First-principles data

Task: estimate the optB88-vdW result for tetragonal Co2HfSi2 (space group I4/mmm, no. 139).
Answer: N(E) within ~0.2 eV of E_F 0.535 states/eV per atom

Q: What does DFT (r2SCAN) give for trigonal SnGe2 (space group P-3m1, no. 164) (biaxially strained by +0.5% in the (0001) plane)?
A: The N(E) within ~0.2 eV of E_F is 0.040 states/eV per atom, the strain energy per atom is 0.572 meV per atom and the mean in-plane normal stress in the tension-positive convention is 0.672 GPa.

Q: What does optB86b-vdW give for tetragonal MoPt2 (space group I4/mmm, no. 139) (at the lattice parameters of TaPt2) (remark: doubtful: the average over energy may be far from the value at the Fermi level itself, and can even change the other way)?
A: The N(E) within ~0.2 eV of E_F is 0.872 states/eV per atom.

Q: What does TM give for tetragonal HfGa2Al3 (space group P-4m2, no. 115)?
A: The N(E) within ~0.2 eV of E_F is 0.375 states/eV per atom.

Q: What does rSCAN give for cubic Zr6InAl (space group Pm-3, no. 200)?
A: The N(E) within ~0.2 eV of E_F is 1.101 states/eV per atom.

Task: estimate the WC result for YLaPdCu (space group F-43m).
Answer: N(E) within ~0.2 eV of E_F 0.777 states/eV per atom and average Fermi velocity 4.283 10⁵ m/s

Q: What does DFT (PBEsol) give for tetragonal HfTaC2 (space group P4/mmm, no. 123)?
A: The N(E) within ~0.2 eV of E_F is 0.266 states/eV per atom, the average Fermi velocity is 8.009 10⁵ m/s, the isotropic shear modulus μ (Hill approximation) is 216.0 GPa, the E_VRH is 522.8 GPa, the single-crystal elastic constant C11 is 570.6 GPa and the single-crystal elastic constant C12 is 202.9 GPa.
Measurements on HfTaC2 (alloy, Fm-3m) find a Young's modulus of 549 GPa (95.7% dense).

Task: estimate the hybrid DFT (HSE06) result for Zr2TiNb6 (space group Fmmm) (at 9 GPa).
Answer: N(E) within ~0.2 eV of E_F 1.146 states/eV per atom

Q: What does DFT (r2SCAN) give for cubic K2TiRuO6 (space group Fm-3m, no. 225)?
A: The N(E) within ~0.2 eV of E_F is 0.457 states/eV per atom.

Task: estimate the DFT (PBEsol) result for tetragonal ScRhPt2 (space group P4/mmm, no. 123) (+2% strain along [100], no Poisson relaxation).
Answer: N(E) within ~0.2 eV of E_F 0.846 states/eV per atom, average Fermi velocity 4.181 10⁵ m/s, strain energy per atom 6.080 meV per atom and uniaxial stress σ (positive in tension) 6.316 GPa

Task: estimate the DFT (r2SCAN) result for IrNi5 (space group Cmmm) (-0.75% biaxial strain in the (010) plane).
Answer: N(E) within ~0.2 eV of E_F 1.134 states/eV per atom, spin polarisation near the Fermi level -67.74 %, max. atomic spin moment m_s 0.850 Bohr magnetons, strain energy per atom 1.091 meV per atom and mean in-plane normal stress in the tension-positive convention -2.220 GPa

Q: What does AM05 give for TiNb2Mo (space group F-43m)?
A: The N(E) within ~0.2 eV of E_F is 1.528 states/eV per atom and the average Fermi velocity is 4.379 10⁵ m/s.

Q: What does TM give for rhombohedral BaRh2Sn (space group R-3m, no. 166) ([0001] axis strained uniaxially by +0.75%)?
A: The N(E) within ~0.2 eV of E_F is 0.728 states/eV per atom and the average Fermi velocity is 4.137 10⁵ m/s.

Q: What does hybrid DFT (HSE06) give for orthorhombic HfMoN2 (space group Pmma, no. 51)?
A: The N(E) within ~0.2 eV of E_F is 0.132 states/eV per atom.

Task: estimate the hybrid DFT (HSE06) result for GaP (space group I4/m) (at 1 GPa).
Answer: N(E) within ~0.2 eV of E_F 0.305 states/eV per atom

Q: What does hybrid DFT (HSE06) give for tetragonal LaNiCuSi2 (space group I-4m2, no. 119)?
A: The N(E) within ~0.2 eV of E_F is 0.324 states/eV per atom.

Q: What does DFT (r2SCAN) give for monoclinic Zn3PdAg (space group C2/c, no. 15)?
A: The N(E) within ~0.2 eV of E_F is 0.270 states/eV per atom.

Q: What does DFT (r2SCAN) give for fcc Ir (space group Fm-3m) (+1.6% biaxial strain in the (111) plane, other dimensions held)?
A: The N(E) within ~0.2 eV of E_F is 0.942 states/eV per atom, the average Fermi velocity is 7.717 10⁵ m/s, the unscreened plasma energy averaged over polarisation directions is 10.47 eV, the bare in-plane plasma frequency ω_p,ab is 10.47 eV, the ω_p ∥ c is 10.46 eV and the directionally averaged resistivity–mean free path product is 3.812 10⁻¹⁶ Ω m².
When Ir (Fm-3m) is measured, the product of resistivity and mean free path is 3.8 10⁻¹⁶ Ω m² (film, 295 K, by Fuchs' model, Fuchs-Sondheimer fit of resistivity against thickness).

Task: estimate the hybrid DFT (HSE06) result for hexagonal TaNiSi (space group P-62m, no. 189) (at the lattice parameters of ZrNiSi).
Answer: N(E) within ~0.2 eV of E_F 0.495 states/eV per atom

Q: What does DFT (PBEsol) give for TaPd2 (space group Immm) (+3.6% biaxial strain in the (001) plane, other dimensions held) (remark: doubtful: the average over energy may be far from the value at the Fermi level itself, and can even change the other way)?
A: The N(E) within ~0.2 eV of E_F is 0.639 states/eV per atom.

Q: What does DFT (LDA) give for Sc2IrCu (space group Fm-3m)?
A: The N(E) within ~0.2 eV of E_F is 0.612 states/eV per atom and the average Fermi velocity is 4.724 10⁵ m/s.

Q: What does hybrid DFT (HSE06) give for cubic YPdAu4 (space group F-43m, no. 216)?
A: The N(E) within ~0.2 eV of E_F is 0.482 states/eV per atom.

Q: What does optB86b-vdW give for rhombohedral MgNi (space group R-3m, no. 166)?
A: The N(E) within ~0.2 eV of E_F is 0.737 states/eV per atom.

Q: What does r2SCAN+D3(BJ) give for rhombohedral Lu2PbBr2 (space group R-3m, no. 166) (at the lattice parameters of Lu2PbCl2)?
A: The N(E) within ~0.2 eV of E_F is 0.129 states/eV per atom.

Q: What does DFT (LDA) give for trigonal NbWS3Te (space group P3m1, no. 156)?
A: The N(E) within ~0.2 eV of E_F is 0.475 states/eV per atom.

Task: estimate the DFT (r2SCAN) result for tetragonal YNiSi (space group P4/nmm, no. 129).
Answer: N(E) within ~0.2 eV of E_F 0.809 states/eV per atom, unscreened plasma energy averaged over polarisation directions 3.242 eV, bare in-plane plasma frequency ω_p,ab 3.495 eV, ω_p ∥ c 2.666 eV, directionally averaged resistivity–mean free path product 14.34 10⁻¹⁶ Ω m² and in-plane ρ_0 × λ (⊥ c) 11.91 10⁻¹⁶ Ω m²

Q: What does r2SCAN+rVV10 give for CaRu2P2 (space group I4/mmm)?
A: The N(E) within ~0.2 eV of E_F is 0.256 states/eV per atom.

Task: estimate the hybrid DFT (HSE06) result for gamma''-NbNi3 (space group I4/mmm, no. 139) ([110] axis strained uniaxially by +1%).
Answer: N(E) within ~0.2 eV of E_F 0.277 states/eV per atom, average Fermi velocity 5.987 10⁵ m/s, strain energy per atom 1.001 meV per atom and uniaxial stress σ (positive in tension) 2.617 GPa

Q: What does DFT (r2SCAN) give for tetragonal VTa (space group P4/nmm, no. 129) (at the lattice parameters of VW)?
A: The N(E) within ~0.2 eV of E_F is 1.355 states/eV per atom, the average Fermi velocity is 4.415 10⁵ m/s, the unscreened plasma energy averaged over polarisation directions is 7.832 eV, the bare in-plane plasma frequency ω_p,ab is 7.821 eV, the ω_p ∥ c is 7.854 eV and the directionally averaged resistivity–mean free path product is 4.285 10⁻¹⁶ Ω m².

Task: estimate the DFT (PBEsol) result for hexagonal TiO3 (space group P6_322, no. 182) (at the lattice parameters of IrO3).
Answer: N(E) within ~0.2 eV of E_F 0.320 states/eV per atom, spin polarisation near the Fermi level -99.94 % and max. atomic spin moment m_s 0.658 Bohr magnetons

Q: What does DFT (LDA) give for Cu2SnTe3 (space group Imm2) (+1.6% biaxial strain in the (001) plane)?
A: The N(E) within ~0.2 eV of E_F is 0.138 states/eV per atom, the strain energy per atom is 2.813 meV per atom and the mean in-plane normal stress in the tension-positive convention is 0.997 GPa.

Q: What does r2SCAN-L give for tetragonal YRh2PtB (space group P4/mmm, no. 123)?
A: The N(E) within ~0.2 eV of E_F is 0.060 states/eV per atom.